Computed values

MACE-MPA-0+D3(BJ) (machine-learned potential) run on trigonal cadmium mercury zinc selenide Cd2HgZn3Se6 (P3m1) finished: Voigt–Reuss–Hill shear modulus = 15.69 GPa, E_Hill = 42.94 GPa, C11 = 74.35 GPa, C12 = 44.61 GPa, C13 = 37.41 GPa, C33 = 105.4 GPa
PET-OMat-S (machine-learned potential) run on α-Ti (P63/mmc) finished: Voigt–Reuss–Hill shear modulus = 60.19 GPa, E_Hill = 152.2 GPa, energy relative to fcc = -47.13 meV atom⁻¹; vs measured: shear modulus = 43.8 GPa (293 K), Young's modulus = 107 GPa (α (hcp), 298 K)
PBE run on tetragonal LuCaBaAsO6 (P42/mmc) (remark: doubtful) finished: hole effective mass mh* harmonically averaged over directions = 1.295 m_0
PBEsol run on Rb2TeO3 (C2/m) finished: volume = 23 A^3/atom; vs measured: volume = 22.73 Å³/atom (diffraction)
PBE+D3(BJ) run on trigonal Sn2Ti2S7Se (P3m1) (remark: doubtful: the cell's symmetry or starting geometry may have kept it from a lower structure) finished: average nearest-neighbour interatomic distance = 2.506 angstrom, shortest Ti–neighbor distance in the first coordination shell = 2.419 angstrom, maximum first-shell Ti–neighbour separation r_max = 2.592 angstrom
PBE+U run on monoclinic silver vanadium cobalt oxide Ag4V3CoO8 (C2/m) finished: formation enthalpy = -1.6 eV atom⁻¹
GFN1-xTB (tight binding) run on rhombohedral ordered GaP0.2As0.8 (R3m), (0001) plane strained biaxially by +1% finished: E_strained − E_unstrained = 1.728 meV atom⁻¹, average in-plane stress (σxx + σyy)/2 (tensile > 0) = 1.172 GPa
PBEsol run on trigonal intermetallic Ni5Cu3In4 (P3m1), under uniaxial strain of -1% in the [0001] direction finished: strain averaged over the two transverse directions = 0.249 %
LDA run on tetragonal mercury phosphide HgP4 (P41212) finished: electron effective mass m* = 0.20 m_0
RPBE run on 4H-germanium, (0001) plane strained biaxially by +1.2% finished: E_strained − E_unstrained = 2.552 meV atom⁻¹, average in-plane stress (σxx + σyy)/2 (tensile > 0) = 1.554 GPa
PBE+D3(BJ)-ATM+SOC run on trigonal hafnium zirconium molybdenum nitride HfZrMoN3 (P3m1) finished: DOS within ~0.4 eV of EF = 0.325 states/eV per atom
r²SCAN run on Y2RhZn (P4/mmm), +3% biaxial strain in the (001) plane, other dimensions held (remark: doubtful) finished: mean magnitude of the group velocity on the Fermi surface = 4.824 10⁵ m/s
MACE-MPA-0 (machine-learned potential) run on trigonal Ga5InN5Sb (P3m1) finished: lowest ω_opt(Γ) (< 0 if imaginary) = 25.87 cm^-1
r2SCAN+rVV10 run on cubic intermetallic WAl12 (Im-3) finished: DOS within ~0.4 eV of EF = 0.296 states/eV per atom
revPBE run on rhombohedral yttrium orthoaluminate (R-3c) (remark: doubtful: it includes the strain energy of another functional's geometry) finished: energy relative to the I4/mcm phase = -20.23 meV atom⁻¹
r²SCAN run on ZrTi3O8 (Cm), at 10 GPa (remark: doubtful) finished: electron effective mass m* = 2.06 m_0
rev-vdW-DF2 run on NbSn2S3Se3 (P3m1), at 0.5 GPa finished: volume = 23 A^3/atom
LDA run on rhombohedral hafnium tantalum tungsten carbide HfTa2WC4 (R3m) finished: volume = 11 A^3/atom
PBE run on monoclinic gallium aluminum arsenide Ga2Al5As7 (C2), (100) plane strained biaxially by -3% finished: electron effective mass m* = 0.35 m_0
PBEsol run on rhombohedral ordered In0.625Al0.375P (R3m), 12% unlike-species pairs, R3m ordering finished: volume = 23 A^3/atom
r²SCAN run on hexagonal yttrium indium gallium sulfide Y2InGaS6 (P-6m2) finished: hole effective mass mh* harmonically averaged over directions = 0.734 m_0
GFN1-xTB (tight binding) run on CoNi3Si4 (Pm), +3% biaxial strain in the (010) plane finished: volume = 13 A^3/atom
PET-MAD-S 1.6 (machine-learned potential) run on NaTl-type lithium aluminide, at 4 GPa finished: volume = 15 A^3/atom
PBEsol run on chalcopyrite magnesium silicon nitride, under uniaxial strain of +0.8% in the [001] direction finished: volume = 11 A^3/atom